First-principles data

Crystal  Symmetry  Case  Theory  Mean atomic volume [Å3/atom]  experimental value
tetragonal ZnMoO₄  I4₁/a, no. 88  pressurized to 12 GPa  HSE  10  ZnMoO4 (P-1) at ambient pressure: volume 14.27 Å³/atom (diffraction)
tetragonal CoRhSi₄  P4/mmm, no. 123  -  PET-OMAD-S (machine-learned potential)  14  -
tetragonal Zr₂AuAg  I4/mmm, no. 139  -  r²SCAN  19  -
MgCd2Zn5Te8  P3m1  -  GGA-PBEsol  30  -
Sn4SiGe5  R3m  -  PET-OMat-S (machine-learned potential)  28  -
Bi6O8S  R-3  -  SevenNet-0 (machine-learned potential)  19  -
rhombohedral Ti₄WMo₃C₄  R3m, no. 160  -  GGA-PBEsol  12  -
tetragonal Mg₆CdZn  I4/mmm, no. 139  -  LAK  21  -
orthorhombic ZrTiGe₂O₈  Immm, no. 71  pressurized to 2.5 GPa  r²SCAN  10  -
tetragonal AlMo₇  P4/mmm, no. 123  -  r2SCAN+D3(BJ)+SOC  15  -
tetragonal CdHg₄Se₅  I-4, no. 82  -  MACE-MPA-0 (machine-learned potential)  31  -
cubic Ba₃La  Fm-3m, no. 225  -  AM05  51  -
tetragonal MgCdSi₂Sb₄  I-4, no. 82  -  r2SCAN+rVV10  30  -
M'-type GdTaO₄  -  -  r²SCAN  13  volume 12.61 Å³/atom (diffraction)
rhombohedral SrLaBiS  R3m, no. 160  -  GGA-PBEsol  31  -
orthorhombic SrPdFeGe₂  F222, no. 22  -  vdW-DF2  22  -
cubic Sr₃CaO₄  Pm-3m, no. 221  -  r²SCAN  16  -
trigonal SrGdAu₂Ga₂  P-3m1, no. 164  -  r²SCAN  23  -
monoclinic Na₄Hg₄TeSe₃  Cm, no. 8  -  r2SCAN+rVV10  28  -
rhombohedral Lu₂Se₃  R-3c, no. 167  -  B3PW91  28  -
monoclinic Sn₄AsIBr₄  Cm, no. 8  -  GGA-PBEsol  33  -
fluorite-type AuIn₂  -  [111] axis strained uniaxially by +0.8%  MS1  23  unstrained AuIn2 (Fm-3m): volume 22.91 Å³/atom (diffraction)
hexagonal Mg₄IrPtSi₂  P-6m2, no. 187  -  r2SCAN+SOC  17  -
monoclinic SO₃  P2₁/c, no. 14  (010)-plane biaxial strain: +3%  HSE06+D3(BJ)  14  unstrained SO3 (P21/c): volume 13.78 Å³/atom (diffraction)
antiperovskite Sr₃SnO  Pm-3m, no. 221  -  DFT-LDA  25  -
orthorhombic Sr₂CdAsSb  Cmc2₁, no. 36  -  GGA-PBEsol  30  -
cubic Cd₃HgTe₄  P-43m, no. 215  -  r²SCAN  35  -
Pd  -  (110)-plane biaxial strain: +0.8%  EAM (force field)  15  unstrained Pd (Fm-3m): volume 14.71 Å³/atom (diffraction)
rhombohedral Tl₃PS₃  R3m, no. 160  -  PET-OMat-S (machine-learned potential)  28  -
rhombohedral TiRuCN  R-3m, no. 166  -  GGA-PBEsol  10  -
cubic VRu₃  Pm-3m, no. 221  -  DFT-LDA  13  -
rhombohedral InBNAs  R3m, no. 160  -  OFR2  15  -